With PBEsol, we obtain for Th2O2S (space group P-3m1) an enthalpy of formation of -3.1 eV atom⁻¹.

With r2SCAN, we obtain for CsSc2OsS2 (space group P-3m1) an enthalpy of formation of -1.1 eV atom⁻¹.

With r2SCAN, we obtain for Sc2Au2InSn (space group P-4m2) an average volume per atom of 23 A^3/atom.

Calculations on a dilute Cu solute in Ta4C3N (space group P63/mmc) with r2SCAN yield an enthalpy of solution of Cu of 2.04 eV, a Cu solution enthalpy at saturation of 2.04 eV, a V(cell with one Cu solute) − V(pristine cell) of -1.0 Å3 and an enthalpy of solution at saturation relative to that from the pure element of 0.00 eV.

Calculations on the (10-12) surface of HfTi2B6 (space group R-3m) with r2SCAN yield a work function φ of 4.2 eV.

With r2SCAN, we obtain for SrCaY2Co2Ru2Si4 (space group P2221) a maximum atomic magnetic moment μ_max of 0.11 Bohr magnetons, a μ_0M of 0.03 T, an absolute spin polarisation at the Fermi level of 12 % and an energy of the lowest non-ferromagnetic order relative to the ferromagnetic state of 7 meV per magnetic atom.

Calculations on RbGaO2 (space group I-42d) with HSE06 yield an enthalpy of formation of -1.9 eV atom⁻¹.

Calculations on La12Cu11MnO36 (space group P-1) with HSE06 yield an enthalpy of formation of -2.1 eV atom⁻¹.

Calculations on Pr4Th6H6Se15 (space group P-6) with r2SCAN yield an enthalpy of formation of -1.8 eV atom⁻¹.

Calculations on Cs2KLuH6 (space group Fm-3m) with an estimate of Ce³⁺'s light (PBEsol ΔSCF and a learned potential's force constants) yield an estimated Ce³⁺ Stokes shift of 0.27 eV and a predicted full width at half maximum of each of the two Ce³⁺ emission sub-bands at 300 K of 329 meV.

Calculations on LiNi2Si (space group Fm-3m) with r2SCAN yield a bulk modulus B of 166 GPa.

With r2SCAN+U+rVV10, we obtain for Cu15Al16Si4O40 (space group Cm) (remark: the magnetic order is undecided) a net magnetization of 0.0 μB/atom.

Calculations on Pa2GeO6 (space group P21/m) with r2SCAN+rVV10 yield a density of 7.90 g/cm3, a formation energy with respect to competing phases of 77 meV atom⁻¹ and a cohesive energy per atom of 7.14 eV atom⁻¹.

Calculations on the (1 2 0) facet of Al2SbAs (space group Pmn21) with r2SCAN+rVV10 yield an E_vac − E_VBM of 5.3 eV.

Calculations on BaHfAs2 (space group R-3m) with r2SCAN yield a rigidity modulus of 44 GPa and a Young modulus of 108 GPa.

With r2SCAN, we obtain for HoZnPO (space group R-3m) a density of 7.13 g/cm3 and a formation energy with respect to competing phases of -36 meV atom⁻¹.